Calculated properties

crystal	space group	system	theory	remark	result	observed
CaCo2O4	P-6	no spin	r2SCAN meta-GGA	-	formation energy -1.84 eV per atom	-
orthorhombic YGa	Cmcm, No. 63	-	r2SCAN meta-GGA	-	formation energy -0.77 eV per atom	formation enthalpy = -140 kJ/mol, or -0.74 eV/atom (powder, high-temperature direct synthesis calorimetry)
orthorhombic SnO2	Pnma, No. 62	-	HSE06 hybrid DFT	-	magnetic moment 0.00 μB per atom	-
rhombohedral Sr7LaTa6V2O24	R3, No. 146	-	r2SCAN meta-GGA	-	shear modulus 71 GPa; Young's modulus 187 GPa	-
hexagonal CsKAs	P63/mmc, No. 194	-	r²SCAN+rVV10	-	magnetic moment 0.00 μB per atom	-
tetragonal Li2MgTi4Pt4In4	P-42m, No. 111	-	r2SCAN meta-GGA	-	bulk modulus 134 GPa	-
rhombohedral ordered W0.5Mo1.5O3	R3, No. 146	temperature: 300	Boltzmann equation in r²SCAN+U	-	mean width of the phonons, as a share of their frequency, at 300 K by the Boltzmann equation in r2SCAN+U 1.02 %; share of the lattice thermal conductivity that is tunnelling between modes at 300 K by the Boltzmann equation in r2SCAN+U 1.08 %	-
tetragonal ScZr2N3	P4/nmm, No. 129	-	r2SCAN meta-GGA	-	shear modulus 169 GPa; Young's modulus 413 GPa	-
NiO2	Pa-3	-	r²SCAN+U	-	calculated band gap 3.15 eV	-
delafossite AuAlO2	R-3m, No. 166	-	HSE06 hybrid DFT	-	calculated least direct gap 2.71 eV; calculated band gap with spin-orbit coupling 1.67 eV	-
Ca3MgTa2N6	C2/m	-	HSEsol	-	magnetic moment 0.00 μB per atom	-
π-DyBO3	-	temperature: 300	r2SCAN meta-GGA	-	lattice thermal conductivity along c at 300 K by the Boltzmann equation in r2SCAN 7.22 W/(m K)	-
As2Te2Se	P21	temperature: 600, bands: hse06, carriers: electrons, doping: 19	r²SCAN's bands fitted to HSE06's (with spin-orbit coupling)	-	band gap of the bands used, in HSE06 with spin-orbit coupling 0.97 eV	-
Nb6C5H	C2/m	-	r2SCAN meta-GGA	-	volume 11.2 Å³ per atom	-
cubic Mg6GeO8	Fm-3m, No. 225	temperature: 300	HSE06 hybrid DFT	-	lattice thermal conductivity in its best direction at 300 K by the Boltzmann equation in HSE06 13.77 W/(m K); mean lattice thermal conductivity with one isotope of each element at 300 K by the Boltzmann equation in HSE06 14.13 W/(m K); share of the heat-carrying phonons' scattering that is by four-phonon collisions at 300 K by the Boltzmann equation in HSE06 3.5 %; free path beyond which half of the heat is carried at 300 K by the Boltzmann equation in HSE06 48.8 nm; lattice thermal conductivity along a at 300 K by the Boltzmann equation in HSE06 13.77 W/(m K); lattice thermal conductivity along b at 300 K by the Boltzmann equation in HSE06 13.77 W/(m K)	-
monoclinic Mg2MnAu3Sb3	P21/c, No. 14	-	r2SCAN meta-GGA	-	density 8.90 g/cm³; energy above competing phases 145 meV/atom; cohesive energy 2.98 eV/atom; states at Fermi level 0.19 per eV per atom	-
BaLaY3Si3O13	P63	temperature: 300	HSE06 hybrid DFT	-	lattice thermal conductivity in HSE06 at 300 K in the best direction 1.74 W/(m K); mean lattice thermal conductivity with one isotope of each element at 300 K by the Boltzmann equation in HSE06 1.66 W/(m K); share of the heat-carrying phonons' scattering that is by four-phonon collisions at 300 K by the Boltzmann equation in HSE06 9.9 %; free path beyond which half of the heat is carried at 300 K by the Boltzmann equation in HSE06 20.2 nm; lattice thermal conductivity along a at 300 K by the Boltzmann equation in HSE06 1.74 W/(m K); lattice thermal conductivity along b at 300 K by the Boltzmann equation in HSE06 1.74 W/(m K)	-
monoclinic ordered CdAs0.25P0.75	P21, No. 4	temperature: 300	r²SCAN+rVV10	-	lattice thermal conductivity in its best direction at 300 K by the Boltzmann equation in r2SCAN 1.78 W/(m K); mean lattice thermal conductivity with one isotope of each element at 300 K by the Boltzmann equation in r2SCAN 1.59 W/(m K); share of the heat-carrying phonons' scattering that is by four-phonon collisions at 300 K by the Boltzmann equation in r2SCAN 14.1 %; free path beyond which half of the heat is carried at 300 K by the Boltzmann equation in r2SCAN 53.8 nm; lattice thermal conductivity along a at 300 K by the Boltzmann equation in r2SCAN 1.35 W/(m K); lattice thermal conductivity along b at 300 K by the Boltzmann equation in r2SCAN 1.60 W/(m K)	-
hexagonal Zr2BP	P63/mmc, No. 194	-	DFT (PBEsol)	-	shear modulus 97 GPa; Young's modulus 241 GPa	-
monoclinic Ag2ZnSnTeS3	Cm, No. 8	-	r2SCAN meta-GGA	-	electronic permittivity 8.04	-
monoclinic BaLaScZrO6	Pc, No. 7	-	r2SCAN meta-GGA	without LO-TO splitting	highest zone-center phonon 760 cm⁻¹	-
MgC2	P42/mnm	-	r2SCAN meta-GGA	-	volume 12.7 Å³ per atom	-
ThZr6Ni7In3PbBi3	R3	temperature: 900, bands: hse06, carriers: electrons, doping: 19	strained cells' levels (r²SCAN, without spin-orbit coupling)	-	electrons' deformation potential 0.6 eV	-
trigonal Mg2PbAs2	P-3m1, No. 164	-	r2SCAN meta-GGA	-	electronic permittivity by r2SCAN 15.00	-